Calculated properties

In experiments on Ni2MnSb (Fm-3m), the saturation moment per atom is 0.8175 μB (low-temperature magnetization). Calculations on Heusler Ni2MnSb in Fm-3m with DFT (LDA) yield a magnetization M of 0.96 μ_B/atom.
With SG4, we obtain for Ag4Y4Se3STe4 in Pm a hole effective mass (harmonic mean over directions) of 0.810 m₀.
With evGW0@r2SCAN, we obtain for HgZnSSe in P3m1 (-4.5% biaxial strain in the (10-10) plane, other dimensions held) a calculated energy gap of 1.45 eV.
When unstrained GaCuSr2O3S (P4/nmm) is measured, the band gap is 2.43 eV (powder, diffuse reflectance). With GLLB-SC, we obtain for GaCuSr2O3S in P4/nmm (+3.6% shear strain between [001] and [110]) a calculated min. direct gap of 1.972 eV.
Calculations on HgMoO4 in P2/c with DFT (r2SCAN) yield a hole effective mass (harmonic mean over directions) of 1.074 m₀ and a median ħω of optical transitions of 5.160 eV.
With DFT (r2SCAN), we obtain for Ba3GeO5 in P-43m a calculated energy gap of 2.88 eV.
Calculations on ZnRh4Zr2Y in R-3m with TM (remark: doubtful: it includes the strain energy of another functional's geometry) yield an enthalpy of formation of -0.70 eV per atom.
Calculations on Cd2Si2PAs3 in P1 (P1 order with 58% unlike pairs) with PET-OMat-S (machine-learned potential) yield an atomic volume of 24.4 Å³ per atom.
Calculations on Pd2ZrMg in Cmmm with DFT (r2SCAN) yield an enthalpy of formation of -0.67 eV per atom.
With r2SCAN+rVV10, we obtain for CrSiTe3 in R-3 an atomic volume of 28.0 Å³ per atom.
Calculations on Al2Pt2LaLi in P-3m1 with hybrid DFT (HSE06) yield an atomic volume of 18.9 Å³ per atom.
Calculations on AlB2-type YSi2 (+3.38% shear strain between [1-100] and [11-20]) with DFT (r2SCAN) yield a DOS near E_F (about ±0.2 eV) of 0.546 states/eV per atom and a Fermi velocity averaged over the Fermi surface of 7.203 10⁵ m/s.
In experiments on unstrained PtFe3 (Cu3Au (L1_2) type, ordered, Pm-3m), the saturation moment per atom is 2.2 μB (extrapolated to 0 K, magnetization). Calculations on L12 PtFe3 (+1% biaxial strain in the (111) plane) with DFT (LDA) yield a magnetization M of 2.01 μ_B/atom.
Calculations on A15 AlNb3 in Pm-3n with DFT (r2SCAN) yield an atomic volume of 17.4 Å³ per atom.
With MACE-MPA-0 (machine-learned potential), we obtain for Pt5Au6 in Immm (remark: doubtful: it relaxed to a cell whose proportions differ from the given one's by over 8%) an enthalpy of formation of 0.13 eV per atom.
With DFT (r2SCAN), we obtain for CsScTe2 in P63/mmc (on the lattice of RbScTe2) a conduction-band effective mass of 0.57 m₀.
Calculations on AsSb in P21/m with DFT (LDA) (remark: doubtful: it includes the strain energy of another functional's geometry) yield a total-energy difference E − E_C2/m of 119.4 meV/atom.
Calculations on Sc4CGa2 in I4/mmm with hybrid DFT (HSE06) yield a lowest optical-branch frequency at the BZ center (negative for an imaginary mode) of 124.9 1/cm.
Calculations on Sn3Si13 in R3m with DFT (r2SCAN) yield an atomic volume of 22.6 Å³ per atom.
Calculations on CrCaF6 in Fm-3m (on the lattice of CaTiF6) with DFT (PBEsol) yield a DOS near E_F (about ±0.2 eV) of 0.946 states/eV per atom, a spin polarisation in the vicinity of the Fermi level of 100 % and a maximum site-projected spin moment of 1.894 Bohr magnetons.
With hybrid DFT (HSE06), we obtain for TaHf in Pm-3m (-1.5% biaxial strain in the (001) plane) a calculated energy gap of 0.00 eV.
With BEEF-vdW, we obtain for UNi4Al in F-43m (+2% biaxial strain in the (001) plane) an atomic volume of 14.0 Å³ per atom.
With DFT (r2SCAN), we obtain for Ta4Ru in I4/m a DOS near E_F (about ±0.2 eV) of 0.590 states/eV per atom, a Voigt–Reuss–Hill shear modulus of 80.91 GPa, a Hill-averaged Young's modulus of 217.3 GPa, a second-order elastic constant C11 of 320.8 GPa, a second-order elastic constant C12 of 170.1 GPa and a second-order elastic constant C13 of 188.2 GPa.
Measurements on unstrained BN (cubic, F-43m) find a band gap of 6.1 eV (single crystal, indirect, absorption onset, reflectance and transmittance). Calculations on BN in F-43m (+1.2% shear strain between [110] and [001]) with DFT (r2SCAN) yield a calculated energy gap of 4.95 eV.
With hybrid DFT (HSE06), we obtain for In2MgSe2Te2 in C2 a calculated min. direct gap of 1.905 eV, a Voigt–Reuss–Hill shear modulus of 14.36 GPa, a Hill-averaged Young's modulus of 36.41 GPa, a polycrystalline Poisson's ratio ν (Hill average) of 0.268, a polycrystalline longitudinal sound velocity of 3.052 km s⁻¹ and a S-wave velocity of the polycrystalline material of 1.719 km s⁻¹.
Calculations on Ni3S in C2/m with DFT (r2SCAN) yield a unit cell dimension a of 7.913 Å, a b lattice parameter of 3.510 Å, a unit-cell parameter c of 6.929 Å, a mass density of 7.394 g cm⁻³, an average nearest-neighbor distance of 2.192 Å and a conventional unit cell angle β of 103.7 °.
With hybrid DFT (HSE06), we obtain for Pb4SSe2Te in F222 (+3% biaxial strain in the (110) plane) an atomic volume of 31.3 Å³ per atom.
Calculations on CoGe in F-43m with PET-OMat-S (machine-learned potential) yield a total-energy difference E − E_C2/m of 697.7 meV/atom.
Experimentally, Al (fcc, Fm-3m) has a bulk modulus of 72.2 GPa (298 K). With MACE-MPA-0 (machine-learned potential), we obtain for hcp Al in P6_3/mmc a K_0 of 77 GPa.
With r2SCAN+rVV10, we obtain for HfTe2 in P6_3mc a DOS near E_F (about ±0.2 eV) of 0.189 states/eV per atom.
Calculations on C6H5FN2 in P-1 with DFT (LDA) (remark: doubtful) yield a conduction-band effective mass of 5.51 m₀.
With DFT (PBEsol), we obtain for SrWO4 in P2/c (+3% uniaxial strain along [001]) an atomic volume of 13.9 Å³ per atom.